crystal & symmetry & case & functional & volume [Å³/atom] & measured \\
\hline
Sn5GeSi3C3 & Cm & +1% biaxial strain in the (010) plane & CHGNet 0.3.0 (machine-learned potential) & 20.6 & - \\
Zr$_{2}$RuPd & Fm-3m & - & r²SCAN & 17.9 & - \\
SrPdRuGe$_{2}$ & I-4m2 & - & HISS & 19.0 & - \\
TaCo2B2 & I4/mmm & -0.75% biaxial strain in the (110) plane & r²SCAN & 9.4 & - \\
Hg5SSeTe3 & R3m & +1% uniaxial strain along [0001] & SevenNet-l3i5 (machine-learned potential) & 33.9 & - \\
CsMg4P3 & P4/mmm & - & vdW-DF3-opt1 & 24.5 & - \\
Rb$_{2}$LiIrBr$_{6}$ & P-3m1 & - & r²SCAN & 30.5 & - \\
Pb$_{4}$SSe$_{2}$Te & R3m & (11-20) biaxial strain, ε = -1.5% & r²SCAN & 29.4 & - \\
Sn$_{2}$TiSe$_{6}$ & C2/m & - & vdW-DF2 & 28.3 & - \\
YMgAl & P-62m & - & PBEsol & 22.8 & - \\
Hf$_{2}$W$_{3}$ & R-3m & - & PET-OMAD-S (machine-learned potential) & 17.3 & - \\
LaIrGe & P63/mmc & - & PBEsol & 21.7 & - \\
Nb$_{7}$Mo & I4/mmm & - & PBEsol & 17.2 & - \\
fcc platinum & - & uniaxially strained by +3% along [001] & MEAM (force field) & 15.1 & unstrained Pt (Fm-3m): volume 15.09 Å³/atom (diffraction) \\
Sc$_{2}$Ni$_{2}$Ge & Immm & - & r²SCAN & 15.6 & - \\
CaPtIn$_{2}$ & Cmcm & - & PBEsol & 22.2 & - \\
Al$_{2}$In$_{2}$N$_{2}$PAs & Cm & - & PBEsol & 17.8 & - \\
quaternary Heusler MnCoNiSn & - & (001) biaxial strain, ε = +0.5% & HSE06 & 14.2 & - \\
Zn$_{3}$Al & I4/mmm & - & HSEsol & 15.1 & - \\
MgSc$_{3}$Mn$_{2}$ & P4/mmm & - & PET-OMat-S (machine-learned potential) & 19.3 & - \\
TiPt6Pd & P4/mmm & at 5 GPa & r²SCAN+SOC & 14.8 & - \\
Be$_{2}$SnSiP$_{4}$ & I-4 & - & PET-OMat-S (machine-learned potential) & 18.4 & - \\
Cd$_{3}$PBrI$_{2}$ & Pm & - & r²SCAN & 35.5 & - \\
WPtCd & P4/nmm & (001) biaxial strain, ε = +3% & r²SCAN & 17.4 & - \\